A 2D form of trigonal silicon monotelluride (SiTe) (space group P-3m1, no. 164) (number of layers: 4) was studied in HSE03+SOC, where its electronic DOS in a window of about ±0.2 eV centered on the Fermi energy equals 0.066 states/eV per atom.
orthorhombic H2MnOCl2 (space group Pnma, no. 62) was studied in SCAN, where its highest spin magnetic moment among all atomic sites equals 4.550 μ_B.
Neutral interstitial In in triclinic InGa5P3Sb3 (space group P1, no. 1) (24-atom supercell) was studied in LDA, where its calculated energy gap between occupied and unoccupied states equals 0.000 eV.
MgV2O5 (space group Cmcm) was studied in HSE06, where its a-axis lattice constant equals 3.655 Å, its cell parameter along the b axis equals 10.02 Å, its lattice parameter c equals 11.02 Å, its density ρ equals 3.394 g cm⁻³, its avg. NN distance rNN equals 1.790 Å and its average distance d_avg from Mg to the 6 nearest atoms equals 2.120 Å. Experiment gives it a = 3.692 Å (X-ray diffraction, on the paper's own axes).